First-principles data

Au4In7Sb (space group Amm2) was studied in PBEsol, where its longest Sb bond length in the first coordination shell equals 2.855 Å.
B2 AlRu was studied in r2SCAN, where its crystal density equals 8.019 g/cc, its average nearest-neighbor distance ⟨dNN⟩ equals 2.582 Å, its a equals 2.982 Å and its average of the 8 shortest interatomic distances from the Ru site equals 2.582 Å. When AlRu (Pm-3m) is measured, the density is 7.87 g/cm³ (CsCl type (B2), theoretical density) and a = 2.992 Å (quoted from Fleischer et al.).
Within PBE, YbCrMnBi2 (space group P3m1) (+2% biaxial strain in the (0001) plane) (remark: 4f moments left out) is found to have a near-Fermi-level density of states (DOS, window half-width ≈ 0.2 eV) of 0.508 states/eV per atom, a spin polarization near the Fermi level of -50.84 %, a maximum local spin moment of 3.930 Bohr magnetons, a strain energy Es of 3.385 meV per atom and an average in-plane normal stress (+ tensile, − compressive) of 1.044 GPa.
Within PBEsol, Ta2O5 (space group Cmmm) (+2.4% biaxial strain in the (010) plane) is found to have a longest O bond length in the first coordination shell of 2.164 Å and a strain perpendicular to the (010) plane of -1.392 %.
Within PBE, HgZnSe2 (space group P3m1) is found to have a heat of formation of -0.44 eV atom⁻¹.
Within WC, 2H-AlP (remark: without LO-TO splitting) is found to have a highest optical phonon frequency at Γ of 439 cm⁻¹.
Within LDA, TiTa3Mo4 (space group Cmm2) (+1% biaxial strain in the (010) plane) is found to have a near-Fermi-level density of states (DOS, window half-width ≈ 0.2 eV) of 0.935 states/eV per atom.
FePtNi2 (space group Pmm2) was studied in PBEsol, where its average volume per atom equals 12.0 Å3/atom.
Within PBE, ScAlO3 (space group Cc) is found to have a heat of formation of -3.17 eV atom⁻¹.
Within HSE06, a 2D form of SnPt2S6 is found to have a conduction band minimum below the vacuum level of 4.41 eV.
CoSb3 skutterudite (+1.5% uniaxial strain along [111]) was studied in r2SCAN, where its a equals 9.076 Å, its crystal density equals 7.540 g/cc, its average nearest-neighbor distance ⟨dNN⟩ equals 2.526 Å, its distance from antimony to the closest atom in its first coordination shell equals 2.524 Å, its longest Sb bond length in the first coordination shell equals 2.543 Å and its mean ε_trans equals -0.351 %. Experiment gives unstrained CoSb3 (skutterudite, Im-3) a = 9.039 Å (298 K) and a density of 7.64 g/cm³.
Within AM05, BaFe2S3 (space group Cmcm) (on the lattice of BaFe2Se3) is found to have a near-Fermi-level density of states (DOS, window half-width ≈ 0.4 eV) of 0.684 states/eV per atom.
Within PBEsol, VRuSi (space group F-43m) is found to have an elastic modulus C44 of 47.45 GPa.
Within PET-OMat-S (machine-learned potential), aragonite-type SrCO3 is found to have an average volume per atom of 13.5 Å3/atom. When it is measured, the volume is 12.95 Å³/atom (diffraction).
TiTaMoSi6 (space group P2) was studied in r2SCAN, where its average of the 10 shortest interatomic distances from the Ta site equals 2.673 Å.
VTaO4 (space group I41md) (-2% biaxial strain in the (001) plane) was studied in PET-OMat-S (machine-learned potential), where its average volume per atom equals 11.3 Å3/atom.